First-principles data

formula  space group  case  method  remark  result  expt.
trigonal Nb₃Si₅C₈  P3m1  at 4 GPa  DFT (r2SCAN)  -  lattice constant a 3.163 Å; lattice constant c 21.45 Å; density 4.602 g/cm³; mean distance to the nearest neighbour 1.925 Å; shortest distance from Nb to its first shell of neighbours 2.020 Å; longest distance from Nb to its first shell of neighbours 2.197 Å  -
monoclinic TiMo₃N₄  P2/m  (001) biaxial strain, ε = +4.5%  DFT (r2SCAN)  -  lattice constant a 5.155 Å; lattice constant b 2.987 Å; lattice constant c 5.493 Å; density 7.690 g/cm³; mean distance to the nearest neighbour 2.187 Å; shortest distance from Ti to its first shell of neighbours 2.170 Å  -
Na4K2I5Cl  C2/m  -  hybrid DFT (HSE06)  -  lattice constant a 8.055 Å; lattice constant b 14.04 Å; lattice constant c 8.041 Å; density 3.256 g/cm³; mean distance to the nearest neighbour 3.169 Å; β of the conventional cell 109.6 °  -
trigonal Al₄N₂AsSb  P3m1  at 20 GPa  DFT (PBEsol)  -  lattice constant a 2.990 Å; lattice constant c 14.05 Å; density 5.080 g/cm³; mean distance to the nearest neighbour 2.085 Å; shortest distance from N to its first shell of neighbours 1.817 Å; longest distance from N to its first shell of neighbours 1.877 Å  -
BaSrNi2Sn2  Cm  -  DFT (r2SCAN)  -  lattice constant a 12.48 Å; lattice constant b 4.418 Å; lattice constant c 5.867 Å; density 6.048 g/cm³; mean distance to the nearest neighbour 2.666 Å; β of the conventional cell 100.2 °  -
monoclinic C₄S₆  P2₁/c  -  rVV10  -  lattice constant a 5.754 Å; lattice constant b 6.689 Å; lattice constant c 10.43 Å; density 2.091 g/cm³; mean distance to the nearest neighbour 1.637 Å; β of the conventional cell 108.0 °  a = 5.805 Å (293 K, X-ray diffraction, on the paper's own axes)
orthorhombic Cu₂HgGeS₄  Ama2  -  DFT (r2SCAN)  -  lattice constant a 7.908 Å; lattice constant b 7.614 Å; lattice constant c 10.79 Å; density 5.404 g/cm³; mean distance to the nearest neighbour 2.300 Å  Cu2HgGeS4 (low-temperature tetragonal, I-42m): density = 5.5339 g/cm³ (calculated from X-ray cell)
tetragonal Ba₂ZrS₂Te₂  I4/mmm  -  hybrid DFT (HSE06)  -  lattice constant a 5.027 Å; lattice constant c 17.48 Å; density 5.153 g/cm³; mean distance to the nearest neighbour 2.884 Å; shortest distance from Te to its first shell of neighbours 2.923 Å; longest distance from Te to its first shell of neighbours 2.923 Å  -
tetragonal TaRuCo₂  I4/mmm  (001) biaxial strain, ε = -0.8%  DFT (r2SCAN)  -  lattice constant a 3.677 Å; lattice constant c 7.468 Å; density 13.15 g/cm³; mean distance to the nearest neighbour 2.600 Å; shortest distance from Ru to its first shell of neighbours 2.600 Å; longest distance from Ru to its first shell of neighbours 2.620 Å  -
Co2FeNiS6  R3  -  DFT (PBEsol)  -  lattice constant a 5.633 Å; lattice constant c 14.80 Å; density 5.202 g/cm³; mean distance to the nearest neighbour 2.183 Å; shortest distance from Co to its first shell of neighbours 2.176 Å; longest distance from Co to its first shell of neighbours 2.271 Å  -
rhombohedral HgZn₄SSe₄  R3m  -  hybrid DFT (HSE06)  -  lattice constant a 4.047 Å; lattice constant c 50.00 Å; density 5.690 g/cm³; mean distance to the nearest neighbour 2.452 Å  -
tetragonal MnNi₂In₃  P4/mmm  at 3 GPa  DFT (PBEsol)  -  lattice constant a 3.036 Å; lattice constant c 9.838 Å; density 9.462 g/cm³; mean distance to the nearest neighbour 2.683 Å; shortest distance from In to its first shell of neighbours 2.660 Å; longest distance from In to its first shell of neighbours 3.155 Å  -
Mn3Co4Pt  P-4m2  -  DFT (PBEsol)  doubtful  lattice constant a 3.576 Å; lattice constant c 7.074 Å; density 10.93 g/cm³; mean distance to the nearest neighbour 2.460 Å; shortest distance from Pt to its first shell of neighbours 2.529 Å; longest distance from Pt to its first shell of neighbours 2.604 Å  -
tetragonal TaAg₈  I4/mmm  at 4 GPa  DFT (r2SCAN)  -  lattice constant a 10.31 Å; lattice constant c 2.870 Å; density 11.36 g/cm³; mean distance to the nearest neighbour 2.812 Å; shortest distance from Ag to its first shell of neighbours 2.796 Å; longest distance from Ag to its first shell of neighbours 2.870 Å  -
monoclinic Fe₃Si₄  C2/m  moments aligned ferromagnetically  DFT (r2SCAN)  -  lattice constant a 11.04 Å; lattice constant b 3.692 Å; lattice constant c 4.682 Å; density 5.075 g/cm³; mean distance to the nearest neighbour 2.354 Å; β of the conventional cell 106.3 °  -
rock-salt YN  Fm3̄m  -  DFT (r2SCAN)  -  lattice constant a 4.896 Å; density 5.824 g/cm³; mean distance to the nearest neighbour 2.448 Å  a = 4.894 Å (powder), density = 5.9 g/cm³